Computed values

LDA predicts that SnSi2 in Imma has a DOS near EF (about ±0.2 eV) of 0.131 states/eV per atom.

LDA predicts that tetragonal barium metatitanate in P4mm (+1.6% biaxial (110) strain at constant perpendicular cell length) has an E(ε) − E(0) of 7.066 meV/atom and a mean in-plane stress (negative in compression) of 5.453 GPa.

PBEsol gives monoclinic WTeO6 in P2_1/c a volume per atom of 12.3 Å^3/atom.

LDA gives 1T-platinum ditelluride a ΔEf of -0.42 eV/atom. Experimentally, it has a formation enthalpy of -81 kJ/mol (powder, 298.15 K, calorimetry).

PBEsol gives monoclinic VNbO5 in Cm ((001) biaxial strain, ε = +1.6%) (remark: without LO-TO splitting) a highest Γ-point phonon frequency of 937 cm^-1.

HSE06@PBE gives a 2D form of Sn3BaO4 a theoretical bandgap energy of 2.55 eV.

PBE predicts that trigonal Mg4SeTe3 in P3m1 (+1% biaxial (0001) strain at constant perpendicular cell length) has a static εr of 8.2.

revPBE predicts that TaC in P63/mmc (started as wurtzite) has a DOS near EF (about ±0.2 eV) of 0.444 states/eV per atom and a relative energy (rocksalt phase = 0) of 166.8 meV/atom.

PBEsol gives cubic Ti2CaS4 in Fd-3m (remark: doubtful) a DOS near EF (about ±0.4 eV) of 0.757 states/eV per atom and a spin polarization near EF of 69.10 %.

PBE+D3(BJ) predicts that W3TiSe4Te4 in Pmm2 has a volume per atom of 22.3 Å^3/atom.

PBEsol predicts that trigonal AlGaN2 in P3m1 (remark: without LO-TO splitting) has a highest Γ-point phonon frequency of 699 cm^-1.

SevenNet-0 (machine-learned potential) gives orthorhombic Zr2AlAuO6 in Pmm2 a G_VRH of 15.59 GPa, a Hill Young's modulus EH of 44.32 GPa, a Poisson's ratio (Voigt–Reuss–Hill average) of 0.422, a longitudinal wave speed cL in a polycrystal of 4.567 km s⁻¹, a polycrystalline transverse sound velocity of 1.681 km s⁻¹ and a ΘD (elastic) of 229.8 K.